DFT results

r2SCAN predicts that orthorhombic perovskite MgTiO3 has a bulk elastic modulus of 201 GPa. In the lab, MgTiO3 (R-3) shows a bulk modulus of 161 GPa (single crystal, high-pressure single-crystal X-ray diffraction). SevenNet-0 (machine-learned potential) predicts that rhombohedral CoCu2Al4 in R-3m has a bulk elastic modulus of 120 GPa. PET-OMat-S+D3(BJ) (machine-learned potential) predicts that Sr2SI2 in P-3m1 has a bulk elastic modulus of 20 GPa. MACE-MPA-0 (machine-learned potential) gives rhombohedral ordered Cd0.6Mg0.4S0.2Se0.8 in R3m a bulk elastic modulus of 44 GPa. MACE-MPA-0 (machine-learned potential) predicts that cubic Ni8N in Fm-3m has a bulk elastic modulus of 222 GPa. PBEsol gives cubic BaZrO3 in Pm-3m a bulk elastic modulus of 163 GPa. PET-OMAD-S+D3(BJ) (machine-learned potential) gives monoclinic V2Se3SH2 in Cm a bulk elastic modulus of 75 GPa. EAM (force field) predicts that tetragonal Ti4FeCo3 in I4/mmm (I4/mmm order with 50% unlike pairs) has a bulk elastic modulus of 132 GPa. MACE-MPA-0 (machine-learned potential) predicts that Co7Ni3 in C2/m has a bulk elastic modulus of 219 GPa. SevenNet-l3i5 (machine-learned potential) gives triclinic ZnIn2S2TeSe in P1 a bulk elastic modulus of 30 GPa. MACE-MPA-0 (machine-learned potential) predicts that cubic SrVS3 in Pm-3m (on the lattice of SrSiS3) has a bulk elastic modulus of 66 GPa. SevenNet-l3i5+D3(BJ) (machine-learned potential) gives monoclinic C2H8CdI2N4O2 in P2_1/c a bulk elastic modulus of 13 GPa. MACE-MPA-0 (machine-learned potential) gives hexagonal Zr3RhFe2Al3 in P-62m a bulk elastic modulus of 117 GPa. r2SCAN gives BaAuCu2 in R-3m a bulk elastic modulus of 60 GPa. PET-OMat-S (machine-learned potential) gives L10-ordered FeAu a bulk elastic modulus of 136 GPa. HSE06 predicts that orthorhombic FrCsMnF5 in Pmmm has a bulk elastic modulus of 21 GPa. PET-OMAD-S (machine-learned potential) predicts that tetragonal AgCu in P4/mmm has a bulk elastic modulus of 131 GPa. r2SCAN predicts that hexagonal CoNiPd2 in P-6m2 has a bulk elastic modulus of 187 GPa. PET-OMat-S (machine-learned potential) predicts that Sc3Co4Si4 in Immm has a bulk elastic modulus of 146 GPa. PBEsol predicts that Ca2AuO2Cl in R-3m has a bulk elastic modulus of 65 GPa. SevenNet-l3i5 (machine-learned potential) gives Ti3AlN2 MAX phase a bulk elastic modulus of 194 GPa. PBEsol gives cubic VCu3 in Fm-3m a bulk elastic modulus of 183 GPa. SevenNet-l3i5+D3(BJ) (machine-learned potential) gives Sr2AlNbO6 in P4/mmm a bulk elastic modulus of 168 GPa. MACE-MPA-0 (machine-learned potential) gives TaWRhNi5 in Amm2 a bulk elastic modulus of 227 GPa.